DFT results

* BeFe2Te4O12 (space group Cc): r2SCAN+U volumetric mass density 4.70 g/cm³
* CaCrF6 (space group R-3), element: Li: r2SCAN+U average binding energy Eb of Li in the voids of the host lattice 5.08 eV per atom, average Li insertion potential vs. Li metal 5.08 V, volume expansion upon Li insertion 1.0 %, lithium atoms accommodated per host formula unit 1, ΔE vs. competing phases (Li-filled host) 37 meV atom⁻¹
* Nb2CrMgO6 (space group R3): r²SCAN maximum on-site magnetic moment 2.39 Bohr magnetons, magnetic polarization J 0.00 T
* Ti6O11 (space group C2/m): r2SCAN+U volume 12.1 A^3/atom [lab value: volume = 11.48 Å³/atom (diffraction)]
* Ga2Rh9La3Ge4 (space group P-62m): r²SCAN volume 17.5 A^3/atom
* vanadium ferrite (space group C2/m): r2SCAN+U volumetric mass density 4.95 g/cm³, formation energy ΔEcp relative to the most competing phases 66 meV atom⁻¹
* V7CrO8 (space group C2/m): r2SCAN+U maximum on-site magnetic moment 2.99 Bohr magnetons, magnetic polarization J 0.00 T, min(E_non-FM) − EFM -292 meV per magnetic atom
* AgYO2 (space group P63/mmc): r²SCAN net magnetic moment μ 0.00 μ_B/atom